Computed values

- CoPt2Si6 (Immm): PBEsol D(E) averaged from about 0.2 eV below to about 0.2 eV above EF 0.164 states/eV per atom
- Sn2SSe3 (P3m1): PBE+D3(BJ) E_form -0.19 eV per atom
- In2GaB3N6 (Cm): PET-MAD-S 1.6 (machine-learned potential) average volume per atom 9.6 Å^3/atom
- CoNi3 (R-3m), under biaxial strain of +3% in the (0001) plane: PBEsol out-of-plane strain ε⊥ for the (0001) orientation -1.638 %
- MgZnO2 (P3m1), +3% biaxial strain in the (11-20) plane, other dimensions held: LDA calculated band gap 1.71 eV [experimental value: Mg0.5Zn0.5O (alloy): band gap 4.5 eV (film)]
- In4TeSe2S (R3m), (0001) in-plane biaxial strain of -2.25%, no out-of-plane cell relaxation: MACE-MPA-0+D3(BJ) (machine-learned potential) total energy per atom referenced to zero strain 7.746 meV per atom, average in-plane stress (tensile positive) -1.917 GPa
- GeSi6C7 (I-4m2), under biaxial strain of -1% in the (100) plane: MACE-MPA-0+D3(BJ) (machine-learned potential) total energy per atom referenced to zero strain 3.471 meV per atom, average in-plane stress (tensile positive) -5.335 GPa
- Ni2AgCuAl2 (Amm2): PBE D(E) averaged from about 0.2 eV below to about 0.2 eV above EF 0.392 states/eV per atom
- CdPb2SeTe2 (P3m1): r2SCAN average volume per atom 40.2 Å^3/atom
- iridium: r2SCAN (remark: doubtful) mean distance to the closest neighbouring atom 2.724 Å, average nearest-neighbor distance at the 12-coordinate Ir site 2.724 Å
- NaCl-type tin monophosphide: PBEsol (remark: without LO-TO splitting) highest phonon wavenumber at q = 0 (without LO–TO splitting) 140 1/cm
- indium(I) oxide (Pn-3m): PBE average volume per atom 22.6 Å^3/atom
- Cd2Zn3S3Se2 (R3m), under biaxial strain of +1.6% in the (0001) plane: SevenNet-0 (machine-learned potential) total energy per atom referenced to zero strain 3.813 meV per atom, average in-plane stress (tensile positive) 1.570 GPa
- Ba10InAl10Bi (Pmm2): PBEsol E_form -0.38 eV per atom
- 4H-Ge (P63/mmc): PBE+rVV10L (remark: without LO-TO splitting) highest phonon wavenumber at q = 0 (without LO–TO splitting) 274 1/cm [experimental value: Ge (Fd-3m): highest zone-centre phonon 301 cm⁻¹ (Raman spectroscopy)]
- LiSrGaP2 (I-4m2), -2% uniaxial strain parallel to [110]: GW (G0W0@PBE) calculated band gap 1.32 eV
- Pb3Mo2O7 (I4/mmm): LAK (remark: doubtful: it includes the strain energy of another functional's geometry) E_form -1.65 eV per atom
- zinc-blende ZnS: HSE06 calculated band gap 3.22 eV [experimental value: band gap 3.8 eV (zincblende, direct)]
- Ca2TiCoO6 (P4/mmm): PET-OMat-S (machine-learned potential) elastic constant C44 91.00 GPa, VRH Poisson's ratio 0.260, isotropic aggregate VP 7.963 km/s, aggregate shear-wave velocity VS 4.535 km/s, Debye temperature (elastic) 673.6 K
- MnBi2Se2Te2 (R3m): PBE+D3(BJ) net magnetic moment μ 0.71 μB per atom
- Sn4SiGe5 (R3m): r2SCAN a 4.246 Å, lattice parameter c 52.54 Å, density 5.261 g/cc, mean distance to the closest neighbouring atom 2.570 Å
- CuSbBr4, sheet: HSE06 calculated minimum direct band gap 1.919 eV
- TaNbO5 (Pmn21), +3% biaxial strain in the (001) plane: HSE06@PBE calculated band gap 4.15 eV
- KLaSn2O6 (I-42m), under biaxial strain of -1.5% in the (001) plane: PBEsol me* 0.33 mₑ